DFT results

wurtzite CdTe (space group P63mc) by GW (G0W0@PBE) => calculated smallest direct gap 1.298 eV; vs measured: CdTe (P63mc): band gap 1.47 eV (film, UV-Vis absorption)
CuPt-ordered In0.5Ga0.5As, -2% (0001) biaxial strain by r²SCAN => calculated smallest direct gap 0.165 eV; vs measured: unstrained In0.5Ga0.5As (alloy, F-43m): band gap 0.81 eV
rhombohedral ordered Ga0.6Al0.4P0.2As0.8 (space group R3m, no. 160), +1% [0001] uniaxial strain by GGA-PBE => calculated smallest direct gap 0.781 eV
high quartz (O2Si), +2% [0001] uniaxial strain, lateral dimensions fixed by WC => calculated smallest direct gap 5.810 eV; vs measured: unstrained O2Si (P42/mnm): optical gap 8.75 eV (single crystal, 290 K, optical absorption threshold)
zinc-blende ZnS (space group F-43m) by GW (G0W0@PBEsol) => calculated smallest direct gap 3.068 eV; vs measured: band gap 3.8 eV (cubic, single crystal)
CuPt-ordered InAlP2 (space group R3m), -3.6% biaxial strain in the (0001) plane by PW91 => calculated smallest direct gap 1.650 eV; vs measured: Al0.5In0.5P (alloy, F-43m): smallest direct gap 2.69 eV (film, 5 K)
anatase-type O2Zr, +1% (001) biaxial strain by r²SCAN => calculated smallest direct gap 4.600 eV; vs measured: unstrained O2Zr (monoclinic, P21/c): smallest direct gap 5.3 eV (electron energy loss spectroscopy)
vacancy-ordered double perovskite Cl6Rb2Te (space group Fm-3m, no. 225), (001)-plane biaxial strain: -3.6%, cell clamped out of plane by GGA-PBEsol => calculated smallest direct gap 2.703 eV